Simulation summary

- bcc indium, (110)-oriented surface, slab thickness = 7.9 Å: PW91 work function 3.97 eV [experiment: In (phase not stated): work function = 4.12 eV (polycrystal or average over low-index faces)]
- ordered PtGe0.5Si0.5 [Pmc2_1, no. 26], (010)-oriented surface, slab thickness = 18.3 Å: GGA-PBE work function 4.62 eV
- Co2PAs [Pmn21], (010) surface, 15.6 Å film: GGA-PBEsol work function 4.84 eV
- zinc-blende mercury selenide, (110)-oriented surface, slab thickness = 20.0 Å: GGA-PBEsol work function 5.33 eV
- orthorhombic PtSi [Pnma], (100) surface, 11.2 Å film: GGA-PBEsol work function 5.05 eV [experiment: PtSi (Pnma): work function = 5.4 eV (approximate mid-value of reported values)]
- Ta2CS, thin film exposing the (11-20) face, roughly 8 angstroms thick, using the ordered phase's crystallographic axes, outermost carbon atoms replaced by silicon: GGA-PBE work function 4.55 eV
- orthorhombic MnP [Pnma], (001) surface, 5.8 Å film: GGA-PBE work function 5.03 eV
- NbW3S5Se3 [Cm, no. 8], 2D sheet, 2-layer-thick film: GGA-PBE (remark: doubtful) work function 5.46 eV
- TiFe [Pm-3m, no. 221], (110)-oriented surface, slab thickness = 16.5 Å: GGA-PBEsol work function 4.51 eV
- NbVN2 [P3m1, no. 156], (11-20)-oriented surface, slab thickness = 4.6 Å: GGA-PBE work function 3.40 eV
- fcc aluminum, (110)-oriented surface, slab thickness = 4.3 Å: GGA-PBE work function 4.18 eV [experiment: work function = 4.28 eV (fcc, (110) face)]
- NbWCN [P3m1, no. 156], (11-20)-oriented surface, slab thickness = 8.7 Å: DFT-LDA work function 4.62 eV
- rock-salt titanium nitride [Fm-3m, no. 225], (001)-oriented surface, slab thickness = 12.8 Å: AM05 work function 2.82 eV [experiment: TiN (Fm-3m): work function = 3.75 eV]
- Mn2Ru3 [Immm, no. 71], (001)-oriented surface, slab thickness = 13.3 Å: GGA-PBE (remark: not the ground state) work function 4.29 eV
- LaFeSi [P4/nmm, no. 129], (100)-oriented surface, slab thickness = 8.1 Å: r2SCAN meta-GGA (remark: doubtful) work function 3.15 eV [experiment: LaFeSi (P4/nmm): work function = 3.2 eV (powder)]
- TiSnS2Se2 [Cm], sheet, 3 layers: DFT-LDA (remark: doubtful) work function 6.11 eV
- TaW3Ag [Cm, no. 8], (010)-oriented surface, slab thickness = 4.6 Å: GGA-PBE work function 4.59 eV
- RuB2-type osmium diboride, (100)-oriented surface, slab thickness = 8.6 Å: MS2 work function 5.08 eV
- SrCu2Sb2 [P4/nmm, no. 129], (100)-oriented surface, slab thickness = 4.5 Å: GGA-PBEsol work function 3.90 eV
- CeTe (cerium monotelluride), thin film exposing the (110) face, roughly 8 Å in thickness, outermost Ce sites occupied by Y: DFT-LDA work function 3.34 eV
- WRh3 [P63/mmc], (0001) surface, 6.5 Å film: GGA-PBEsol work function 5.33 eV
- TiSb2 (titanium diantimonide), thin film exposing the (101) face, slab thickness of about 11 Å: GGA-PBEsol work function 4.26 eV
- LiSr2Ge3 [Pnnm], (010) surface, 5.9 Å film: r2SCAN meta-GGA work function 2.38 eV
- B35 iron germanide, (10-10)-oriented surface, slab thickness = 14.3 Å: GGA-PBE work function 4.39 eV